DFT results

GaAs (Al knock-on, strain +2.2%) by PBEsol => Frenkel pair formation energy 3.99 eV
GaS (R-3m) by HSE06+D3 => ΔEf -0.76 eV per atom; vs experimental value: GaS (P63/mmc): formation enthalpy = -210 kJ/mol (298 K)
tetragonal HoRh2Ge2(001) slab (I4/mmm) by r2SCAN => surface formation energy 1.27 J m-2
cubic solid solution of 5% GaN in AlN doped with magnesium to 10^17.85 cm⁻³, grown at 1400 °C with an anion share of 1 and a hydrogen partial pressure of 10^−1 bar, and post-annealed at 800 °C by our DFT code (r²SCAN) (remark: hydrogen from H2 or its compound with the anion, whichever gives it the lower chemical potential) => Fermi level at 300 K 0.228 eV
WS2:Nb (15% MoS2, [Nb] = 10^20.7 cm⁻³, growth temperature 1100 °C, anion share 0.65) by VASP (PBEsol) (remark: an upper limit) => log10(compensating charge concentration [cm^-3]) 12
cubic PdTl (Pm-3m) by r2SCAN => V/N 19.1 Å3/atom
CdGeO3 ilmenite (R-3) by HSE06 => theoretical band gap 3.36 eV
Pd/InP(110) interface with an interlayer of 2 atomic layers of MgS by PBEsol line-up and work functions (HSE06 valence edge cancels) => index of interface behavior S 0.44
tetragonal LuIn(110) slab (P4/mmm) by PBE => work function 3.57 eV
Zn(OH)2 (P212121) by r²SCAN+rVV10 => magnetic moment per atom 0.00 μB/atom
Ge, doped with 10^20.15 cm⁻³ Ga, grown at 780 °C by HSE (25% exact exchange in Si, 33% in Ge) => acceptor binding energy 0.00983 eV
solid solution of 50 mol% ZnTe in MgTe, Li-doped at a level of 10^18.3 cm⁻³, grown under hydrogen (10^0 bar, 1000 °C, anion share 0.75) and thermally annealed at 450 °C by VASP (PBEsol with hybrid band edges) => acceptor binding energy 0.126 eV, solute supersaturation Δμ -0.584 eV
trigonal K3Nb3O6(BO3)2(10-11) slab (P31m) by r²SCAN+rVV10 (remark: may be polar) => surface formation energy 1.27 J m-2
MoTe2: monolayer MoTe2 with 1 N, 1 O and 1 H added, and 1 Mo removed, structure 329bf3 by our DFT code (PBEsol) => energy difference ΔE with respect to the starting configuration -2.52 eV
33.5 nm As-doped Si (3×10²⁰ cm⁻³) on B-doped Si (5×10¹⁸ cm⁻³) after annealing at 1250 °C for 0.0046 s with 5 times the interstitial concentration by r²SCAN solubility by mass action in a pair-diffusion simulation => electrically active surface concentration 22.2 10¹⁹ cm⁻³
boron-doped silicon grown at 1000 °C with a dopant concentration of 10^18.15 cm⁻³ by HSE (25% exact exchange in Si, 33% in Ge) defect energies with mass action (remark: an upper limit) => log10(compensating charge concentration [cm^-3]) 12
monoclinic GaGe14VO32(010) slab (Cm) by r²SCAN+rVV10 => E_vac − E_CBM (semilocal DFT) 7.21 eV, semilocal ionization energy 8.37 eV
type-B CoSi2 on silicon doped at 3 × 10²⁰ cm⁻³ with boron occupying 1/3 of the sites in plane 1 by PBEsol => ideal work of separation 3.05 J m-2, Fermi-level penetration into the slab's own bands 0.017 eV
rhombohedral Ti5Al2C4 (R-3m) by r2SCAN => ΔEf -0.80 eV per atom
PrSmThAl4 (Imm2) by r2SCAN (remark: 4f moments left out) => magnetic moment per atom 0.18 μB/atom
tetragonal PrCoGe(001) slab (P4/nmm), no spin by r2SCAN => surface formation energy 0.47 J m-2
solid solution of 10 mol% SnSe in SnS, Tl-doped at a level of 10^18.55 cm⁻³, grown under hydrogen (10^−1.5 bar, 400 °C, anion share 1) and thermally annealed at 400 °C by our DFT code (r²SCAN) (remark: hydrogen from H2 or its compound with the anion, whichever gives it the lower chemical potential) => log10 of the free hole concentration p in cm⁻³ 19.79, log10(compensating charge concentration [cm^-3]) 12.64, log₁₀ solid solubility (cm⁻³) 20.21, solute supersaturation Δμ -0.316 eV
NaGaP2S6 (P312) by HSE06 => theoretical smallest direct gap 2.94 eV
Au3InBi (P21/c), along: 1 0 0 by r²SCAN+rVV10 => theoretical tensile strength 1.8 GPa, tensile strain at maximum stress 10 %
GaAs, doped with 10^20 cm⁻³ Zn, grown at 600 °C with anion share 0.5 and 10^−1 bar of hydrogen, annealed at 450 °C by VASP (PBEsol) => log10 of the free hole concentration p in cm⁻³ 20.00, acceptor binding energy 0.0212 eV, log10(compensating charge concentration [cm^-3]) 13.22, solute supersaturation Δμ -0.195 eV
trigonal ZnThTeO6 (P312) by HSE06 => theoretical smallest direct gap 4.85 eV
hexagonal BaZnSiO4 (P63) by r2SCAN => magnetic moment per atom 0.00 μB/atom
tetragonal LiYF4(112) slab (I41/a), against: GaAs by HSE06, with the vacuum from r²SCAN+rVV10 => HSE06 depth of the valence band maximum below the vacuum level 10.59 eV, HSE06 electron affinity 0.19 eV
ThCr2Si2-type BaPd2As2 by r2SCAN => ΔEf -0.83 eV per atom
K2H2TeO5 (C2/m) by r2SCAN => ΔEf -1.38 eV per atom
TlCl (Pm-3m), neutral Cl vacancy, Cl-rich by r²SCAN+rVV10 => defect formation enthalpy ΔHf 3.47 eV
Mg2Zn5Ge4TeO18 (P3) by r2SCAN => theoretical density 5.93 g/cc, decomposition energy ΔEd (compound minus competing phases) 31 meV/atom, cohesive energy of the solid 4.50 eV per atom